Computed values

La2Be2O5 (space group C2/c) by DFT-r2SCAN => density 6.07 g/cm³, energy above competing phases 10 meV/atom, cohesive energy 6.66 eV/atom; vs expt.: density 6.061 g/cm³ (monoclinic, single crystal)
orthorhombic Y2Ni2Sn (space group Immm) by DFT-PBEsol => bulk modulus 100 GPa
cubic MgHfIr2(331) surface (space group Fm-3m) by DFT-r2SCAN => work function 4.2 eV
ilmenite-type MgTiO3 by PBE0 (remark: without LO-TO splitting) => highest zone-center phonon 728 cm⁻¹; vs expt.: highest zone-centre phonon 714 cm⁻¹ (powder, 293 K, Raman spectroscopy)
tetragonal KSr2TaO5 (space group I4/mcm) by an independent-particle absorption spectrum (r²SCAN, shifted to HSE06's gap) => birefringence at 589 nm, if that lies below the direct gap 0.043, refractive index at 589 nm, if that lies below the direct gap 1.87, calculated height of the onset of absorption above the band gap 0.13 eV, birefringence at 589 nm 0.043, refractive index at 589 nm 1.869
tetragonal LiCuIn2Te4 (space group I-4) by r²SCAN+rVV10 => lattice thermal conductivity in its best direction at 300 K by the Boltzmann equation in r2SCAN 5.47 W/(m K)
trigonal Mg2Al2Se4S (space group P-3m1) by PBEsol, with HSE06's band energies => acoustic phonons' share of the holes' resistance, to the nearest 5% 0.00 %, momentum relaxation time of holes 13 fs, hole mobility along c, where the crystal is tetragonal, trigonal or hexagonal 0.0 cm²/(V s), hole mobility from full matrix elements, along the best axis 39 cm²/(V s), size of the Seebeck coefficient with 10¹⁸ holes per cm³, by that model 430 μV/K, holes' density-of-states mass on HSE06's bands 1.18 mₑ
Nd(HCO2)(SO4)·H2O (space group P41) by r²SCAN+rVV10 => formation energy -1.8 eV per atom
monoclinic Ca2InRuO6 (space group C2/m) by r²SCAN, with HSE06's ε∞ => highest vibration at Γ, with the longitudinal shift 774 cm⁻¹, static birefringence 2.67
wurtsalt ZnZrN2 by DD-r²SCANH with spin-orbit coupling => calculated band gap 3.3 eV
hexagonal Mo2Ga2C (space group P63/mmc) by DFT-r2SCAN => formation energy -0.2 eV per atom
orthorhombic HoWB4 (space group Pbam) by DFT-HSE06 (remark: 4f levels left out) => calculated band gap 0.4 eV
monoclinic K3HfS3 (space group C2/m) by r²SCAN+rVV10 => volume 30 Å³ per atom
Zr3SnO8 (space group P1), temperature: 300 by DFT-r2SCAN => lattice thermal conductivity along c at 300 K by the Boltzmann equation in r2SCAN 6.11 W/(m K)
orthorhombic CdInAsS (space group Pca21) by r²SCANh (remark: without LO-TO splitting) => highest zone-center phonon 282 cm⁻¹
monoclinic Sc5HfN6 (space group C2/m) by r²SCAN with the coupling to phonons => Sommerfeld coefficient γ in r2SCAN 4.27 mJ/(mol K²)